First-principles data

| Compound | Space group | expt. | Functional | Volume [Å³ per atom] |
|---|---|---|---|---|
| cubic Ba (elemental barium) | Im-3m, No. 229 | volume = 62.50 Å³/atom (5 K, diffraction) | r²SCAN | 65 |
| InGa2As3 | Imm2 | - | GGA-PBE | 26 |
| α-quartz SiO2 | P3121 | volume = 12.56 Å³/atom (diffraction) | MACE-MPA-0 (machine-learned potential) | 13 |
| orthorhombic AuPb2Sn2 | Aea2, No. 41 | - | GGA-PBEsol | 27 |
| Ag12AlSiSb2 | Fmm2 | - | PET-MAD-S 1.6 (machine-learned potential) | 18 |
| Al3BiO6 | R3 | - | GGA-PBE | 10 |
| CdZnO2 | P3m1 | - | GGA-PBEsol | 14 |
| 1T-stannic selenide | - | volume = 25.64 Å³/atom (diffraction) | PET-OMat-S+D3(BJ) (machine-learned potential) | 26 |
| monoclinic BaSr3O2I4 | Cm, No. 8 | - | MACE-MPA-0 (machine-learned potential) | 34 |
| tetragonal Pb2SeS | P4/mmm, No. 123 | - | SCAN | 28 |
| hexagonal SiSn | P63mc, No. 186 | - | r2SCAN+D3(BJ) | 27 |
| Cd2SeTe | R3m | - | DFT-LDA | 30 |
| Hf4C3N | Pm-3m | - | DFT-LDA | 12 |
| rhombohedral In2NP | R3m, No. 160 | - | SevenNet-l3i5 (machine-learned potential) | 21 |
| cubic Sc3AlN4 | P-43m, No. 215 | - | PET-OMat-S (machine-learned potential) | 14 |
| ilmenite CdTiO3 | R-3 | volume = 11.85 Å³/atom (diffraction) | GGA-PBEsol | 12 |